- ScTaO4 (scandium tantalate) (space group I41md, #109), zirconium replacing tantalum, 1 in 6: DFT-PBEsol energy of substitution 1.0 eV
- MgCdZnO3 (space group Imm2, #44), copper replacing cadmium, 1 in 5: DFT-PBE energy of substitution 1.5 eV
- AlInGa2S6 (space group R3, #146): DFT (LDA) a 6.169 Å, c-axis lattice parameter 16.65 Å
- RuAs4 (space group P21/c, #14), (010) facet, 10.2 Å film: DFT-r2SCAN conduction band minimum below the vacuum level 4.7 eV
- α-cristobalite GeO2 (space group P41212), (001) surface, 9.1 Å film: PBE+D3(BJ) conduction band minimum below the vacuum level 6.1 eV
- SrCaSn2O6 (space group Fm-3m, #225): DFT-r2SCAN (remark: doubtful) m_h* (harmonic average over directions) 1.070 m_0
- CoPdNi (space group P3m1, #156), (11-20) facet, 3.9 Å film: DFT-PBEsol density of states within about 0.2 eV of the Fermi energy 1.393 states/eV per atom, DOS spin polarization near E_F -73.83 %, maximum site-projected spin moment 2.009 μ_B
- Bi4Sb2Te9 (space group C2/m, #12), nanosheet, 1 layer: PBEsol+D3(BJ) calculated smallest direct gap 1.121 eV
- Sn2GeSi (space group R3m, #160), (11-20) facet, 4.3 Å film, hydrogen-capped: DFT-HSE06 conduction band minimum below the vacuum level 2.9 eV
- monoclinic GaTe (space group C2/m), sheet, 2 layers: PET-MAD-S 1.6+D3(BJ) (machine-learned potential) cleaving energy 0.3 J/m²
- Bi2Te3-type diindium tritelluride: PBE+D3(BJ) atomic volume 30 Å^3/atom [experimental value: In2Te3 (F-43m): volume 35.18 Å³/atom (diffraction)]
- CsAgF3 (space group I4/mcm), neutral Cs vacancy, 30-atom cell, from the pure elements: DFT-r2SCAN defect formation energy 5.5 eV
- Ta3Mn3Sb2 (space group Pmm2, #25), neutral manganese vacancy (14-fold site), 32-atom cell, from the pure elements: MACE-MPA-0 (machine-learned potential) defect formation energy 0.6 eV
- In2GaN3 (space group P3m1), neutral Ga vacancy (site 2 of 2), 36-atom cell, from the pure elements: DFT (LDA) (remark: doubtful: it includes the strain energy of another functional's geometry) defect formation energy 7.1 eV
- HfZrSn4S8Se4 (space group Cm): rev-vdW-DF2 m_h* (harmonic average over directions) 0.327 m_0
- CsCaBr3 (caesium calcium bromide) (space group P63/mmc, #194): RPBE (remark: doubtful: it includes the strain energy of another functional's geometry) formation energy from the elements -2.0 eV per atom
- Pb5SSe2Te2 (space group R3m), (11-20) surface, 8.8 Å film: DFT-PBEsol nearest-neighbor distance averaged over all atoms 2.857 Å, slab thickness d between the centres of the outermost atoms 6.995 Å, min. internuclear distance 2.734 Å
- PdNb2S6 (space group C2/m, #12), nanosheet, 2 layers: r²SCAN+rVV10 density of states within about 0.2 eV of the Fermi energy 0.138 states/eV per atom
- Bi4SeS3I4 (space group Pm): DFT-r2SCAN CBM effective mass 0.39 m_0
- chalcopyrite MgSiAs2 (space group I-42d), (110) surface, 6.3 Å film: DFT-PBE conduction band minimum below the vacuum level 4.7 eV
- beta-silicon nitride, (0001) facet, 7.3 Å film: DFT (LDA) ionization energy 6.2 eV
- TiSSe (space group P63mc, #186): PET-MAD-S 1.6 (machine-learned potential) (remark: doubtful: it includes the strain energy of another functional's geometry) formation energy from the elements -1.3 eV per atom
- InAl3As4 (space group Cm, #8), (010) facet, 8.2 Å film: DFT-PBEsol conduction band minimum below the vacuum level 4.2 eV
- Sb4SeTe5 (space group P2/m), sheet, 1 layer: DFT (LDA) conduction band minimum below the vacuum level 4.3 eV
- thallium indium disulfide-II (space group R-3m, #166), (11-20) facet, 3.8 Å film: HSE06@PBE conduction band minimum below the vacuum level 3.9 eV
- HfIrSi2 (space group Pmn21, #31), (100) facet, 6.1 Å film: revPBE (remark: doubtful: it includes the strain energy of another functional's geometry) surface energy 1.3 J/m²
- NbAsP (space group C2/m), Se substituting for P, 1 in 12: DFT-r2SCAN (remark: doubtful: it includes the strain energy of another functional's geometry) energy of substitution 0.0 eV
- TiFeSb (space group F-43m, #216), (110) facet, 10.4 Å film: MACE-MPA-0 (machine-learned potential) surface energy 1.4 J/m²
- Ni, (111) film, about 14 Å thick: DFT (LDA) net magnetic moment μ 0.6 μ_B/atom
- WAs (space group I41md), (110) surface, 7.1 Å film: PET-OMAD-S (machine-learned potential) surface energy 1.5 J/m²
- TiNbN2 (space group Pmm2, #25): PET-OMat-S (machine-learned potential) compression modulus 275 GPa
- InGaSe2 (space group P63mc), sheet, 3 layers: optB88-vdW CBM effective mass 0.14 m_0